* A-gadolinium sesquioxide, (10-10) biaxial strain, ε = -3.6%: PET-OMat-S (machine-learned potential) volume 14.2 Å³ per atom [measured: unstrained Gd2O3 (Ia-3): volume = 15.70 Å³/atom (diffraction)]
* Na2SnGeCl6 (R3): DFT (LDA) hole mass (harmonic mean over directions) 0.683 m_e
* tetragonal Pb4CGe3 (P-4m2), (001) biaxial strain, ε = +3%: HSEsol computed band gap 0.00 eV
* orthorhombic Mg3CdIn2Bi2 (Fmmm): DFT (PBEsol) density of states within about 0.4 eV of the Fermi level 0.387 states/eV per atom, highest zone-centre vibration of the computed cell 190.6 cm⁻¹, energy of mixing from Mg2InBi and Cd2InBi in the P4/mmm structure -5.524 meV/atom
* tetragonal La2W4SiGe3C2 (I4mm): DFT (r2SCAN) (remark: without LO-TO splitting) highest zone-center phonon frequency 729 cm⁻¹
* tetragonal CaMg2NSb (P4/mmm): PET-OMAD-S (machine-learned potential) bulk modulus 72 GPa
* chalcopyrite cadmium tin diarsenide, (110) biaxial strain, ε_∥ = +1.6%, ε_⊥ = 0: DFT (LDA) energy relative to the unstrained cell 5.769 meV/atom, mean in-plane stress, positive in tension 2.051 GPa
* monoclinic Sc2STeSe (P2/m): r²SCAN+rVV10 formation energy -1.83 eV per atom
* tetragonal LaZr2Ir2 (I4/mmm), keeping the LaTa2Ir2 lattice: DFT (PBEsol) resistivity times mean free path, ρλ (along c) 18.74 10⁻¹⁶ Ω m²
* CaY2P (R-3m): DFT (PBEsol) bulk modulus 37 GPa
* tetragonal Ti2TaNi (P4/mmm): PET-OMat-S (machine-learned potential) bulk modulus 150 GPa
* Mo3Ni (Pm-3n): hybrid DFT (HSE06) computed band gap 0.00 eV